1. rock-salt NbN: GGA-PBEsol atomic volume 10 A^3/atom [observed: volume 10.50 Å³/atom (diffraction)]
2. MoAl (Cmmm): PET-OMat-S (machine-learned potential) atomic volume 15 A^3/atom
3. BaAl2TiO6 (P4/mmm): MACE-MPA-0 (machine-learned potential) stiffness matrix element C44 64.66 GPa, Poisson's ratio (Hill) 0.295, longitudinal acoustic velocity (polycrystalline average) 7.312 km/s, polycrystalline shear wave velocity 3.940 km/s, θ_D from the mean sound velocity 595.2 K
4. HfZr2TiO8 (Pm): DFT-LDA hole effective mass (harmonic mean over directions) 2.401 m_0
5. MgZnCl4 (P2/m): PET-OMat-S+D3(BJ) (machine-learned potential) min. optical phonon freq. at Γ (imag. as negative) 86.25 cm^-1
6. Ni4Al2BiSb (Pm), -0.5% uniaxial deformation along [001]: DFT-LDA maximum distance from Ni to its first-shell neighbors 3.072 Å, average lateral strain 0.192 %
7. SnO (Pmn21): rVV10 effective mass of electrons 0.34 m_0
8. WTeMo2O12 (Cm): GGA-PBEsol a-axis length 10.69 Å, lattice parameter b 10.69 Å, c-axis lattice parameter 3.866 Å, ρ_calc 5.225 g/cc, average nearest-neighbor distance 1.818 Å, β (conventional cell) 90.04 °
9. ThRu3Si2 (P6/mmm): r²SCAN calculated band gap E_g 0.0 eV
10. MoC (P63/mmc): GGA-PBEsol electronic density of states near the Fermi level (within about 0.4 eV) 0.357 states/eV per atom
11. TiFe3B4 (Pm): MACE-MPA-0 (machine-learned potential) ΔH_f -0.5 eV per atom
12. Ti2CN (Pmmn): r²SCAN electronic density of states near the Fermi level (within about 0.2 eV) 0.276 states/eV per atom
13. SnSiGeAs4 (P2), -1.5% biaxial strain parallel to (001): GGA-PBE maximum distance from Ge to its first-shell neighbors 2.524 Å, out-of-plane strain normal to (001) 1.301 %
14. In2GaAs3 (P3m1), P3m1 ordering, 17% unlike pairs: PET-OMat-S (machine-learned potential) atomic volume 28 A^3/atom
15. Ba2BiIrO6 (Fm-3m): SevenNet-0 (machine-learned potential) ΔH_f -1.7 eV per atom
16. BaSrHfPbO6 (Pmm2): HSE calculated band gap E_g 2.8 eV
17. half-Heusler MnPtSn (F-43m), +1% biaxial strain in the (111) plane: GGA-PBE net magnetic moment μ 1.2 μ_B/atom [observed: unstrained MnPtSn (C1b, F-43m): saturation moment per atom 1.17 μB]
18. K2ClBr (R-3m), +1.5% uniaxial deformation along [11-20]: GGA-PBE (remark: without LO-TO splitting) top zone-centre optical mode 141 cm^-1
19. AgCuBr2 (R3m), +2.25% uniaxial deformation along [0001]: PET-OMAD-S (machine-learned potential) E(ε) − E(0) 1.544 meV atom⁻¹, applied uniaxial stress (σ > 0 for tension) 0.913 GPa
20. In7GaZrSe7 (P3m1): rev-vdW-DF2 electronic density of states near the Fermi level (within about 0.4 eV) 0.378 states/eV per atom
21. In3PSb2 (P3m1): WC electronic density of states near the Fermi level (within about 0.2 eV) 0.057 states/eV per atom
22. ScInO3 (R-3), -1% biaxial strain in the (0001) plane: GGA-PBEsol E(ε) − E(0) 2.962 meV atom⁻¹, average in-plane stress (tensile positive) -3.419 GPa
23. Ti2NbN3 (I4/mmm), +1.5% biaxial strain parallel to (001): r²SCAN out-of-plane strain normal to (001) -0.646 %
24. PtMoSe3Te (P3m1): rev-vdW-DF2 atomic volume 22 A^3/atom